Computed values

| crystal | space group | system | experimental value | functional | cell volume per atom [Å^3/atom] |
|---|---|---|---|---|---|
| Hf2TiN3 | P-3m1 | +4.5% biaxial strain in the (0001) plane | - | PET-OMAD-S (machine-learned potential) | 11.2 |
| Li$_{16}$Nb$_{2}$N$_{8}$O | R$\bar{3}$, No. 148 | -0.75% biaxial strain in the (11-20) plane | - | PET-OMat-S (machine-learned potential) | 9.6 |
| tin diselenide (SnSe$_{2}$) | Fd$\bar{3}$m, No. 227 | - | SnSe2 (P-3m1): volume = 25.74 Å³/atom (diffraction) | SCAN | 27.0 |
| TbNi8Si3 | C2/c, monoclinic | - | - | DFT-PBE | 12.3 |
| Cd$_{2}$Zn$_{3}$SeTe$_{4}$ | R3m, No. 160 | at 1.5 GPa | - | DFT-r2SCAN | 29.0 |
| AgCu$_{2}$AuSn$_{2}$ | I4mm, No. 107 | - | - | DFT-PBE | 19.2 |
| Ti$_{3}$HfO$_{8}$ | Pm, No. 6 | - | - | DFT-r2SCAN | 17.5 |
| CdCl2 | R-3m | - | volume = 24.94 Å³/atom (diffraction) | PET-OMat-S+D3(BJ) (machine-learned potential) | 25.2 |
| L21 Ni$_{2}$ZnGe | - | at 6 GPa | - | DFT-r2SCAN | 11.4 |
| CuMgSe$_{2}$ | R3m, No. 160 | -1% uniaxial strain along [0001] | - | PET-OMat-S (machine-learned potential) | 23.7 |
| Li$_{2}$PdIn | F$\bar{4}$3m, No. 216 | +1% uniaxial strain along [111] | - | RPBE | 17.4 |
| zinc-blende SnGe | - | +1.5% biaxial strain in the (001) plane | - | DFT-PBEsol | 29.0 |
| magnesium silver antimonide (MgAgSb) | F$\bar{4}$3m, No. 216 | +1.2% biaxial strain in the (001) plane | unstrained MgAgSb (I-4c2): volume = 22.27 Å³/atom (diffraction) | DFT-PBEsol | 22.8 |
| TiRuPd$_{2}$Si$_{8}$ | Cmmm, No. 65 | at 12 GPa | - | CHGNet 0.3.0 (machine-learned potential) | 14.4 |
| SrGa$_{4}$ | I4/mmm, No. 139 | - | volume = 21.19 Å³/atom (diffraction) | DFT-PBE | 22.0 |
| Ge$_{2}$Ga$_{2}$Se$_{5}$ | P$\bar{3}$m1, No. 164 | - | - | rev-vdW-DF2 | 22.1 |
| Co$_{3}$PtGeSi$_{3}$ | R3, No. 146 | -2.4% biaxial strain in the (0001) plane | - | DFT-PBE | 11.9 |
| hcp silver | - | - | volume = 17.81 Å³/atom (diffraction) | EAM (force field) | 17.1 |
| SnSi$_{3}$ | P$\bar{4}$m2, No. 115 | -3% biaxial strain in the (001) plane | - | DFT-PBE | 23.0 |
| 2H-gallium phosphide | - | - | GaP (F-43m): volume = 20.24 Å³/atom (diffraction) | DFT (LDA) | 20.1 |
| NbTa5IrPt | Pmm2 | - | - | DFT-r2SCAN | 17.1 |
| K$_{2}$OsCl$_{4}$Br$_{2}$ | Imm2, No. 44 | - | - | MACE-MPA-0 (machine-learned potential) | 30.0 |
| RuNi$_{3}$SiGe$_{3}$ | Pm, No. 6 | - | - | DFT-r2SCAN | 13.3 |
| Ga$_{3}$AlN$_{4}$ | Pm, No. 6 | -1% biaxial strain in the (001) plane | - | GFN1-xTB (tight binding) | 12.6 |
| Cu$_{2}$InAlO$_{4}$ | P$\bar{3}$m1, No. 164 | - | - | DFT-r2SCAN | 11.8 |
| RuPd | P4/mmm, No. 123 | - | - | DFT-PBE | 14.6 |
| In4SbAs3 | P3m1 | +1.6% biaxial strain in the (0001) plane | - | GFN1-xTB (tight binding) | 30.2 |
| HfZr$_{3}$Se$_{8}$ | I$\bar{4}$2m, No. 121 | - | - | DFT-PBEsol | 23.3 |
| WMn | P4/mmm, No. 123 | - | - | DFT-PBEsol | 13.2 |
| Hf$_{5}$CuSn$_{3}$ | P6$_{3}$/mcm, No. 193 | - | - | DFT-PBEsol | 19.9 |
| pyrite-type iridium oxide | - | - | IrO2 (P42/mnm): volume = 10.68 Å³/atom (diffraction) | DFT-PBEsol | 9.6 |
| Ba$_{3}$Ti$_{2}$ZrO$_{9}$ | Cmmm, No. 65 | - | - | rigid-ion Morse (force field) | 13.5 |